Formula	Symmetry	Functional	E_f [eV atom⁻¹]	measured
KLuO2	R-3m	hybrid DFT (HSE06)	-2.82	-
SrPtIn3	I4mm	DFT (r2SCAN)	-0.66	-
Y2SbO2	I4/mmm	DFT-PBEsol	-2.79	-
α-PbCsI3	-	r2SCAN+rVV10	-1.14	PbCsI3 (Pnma): formation enthalpy = -538.9 kJ/mol (solution calorimetry in DMSO)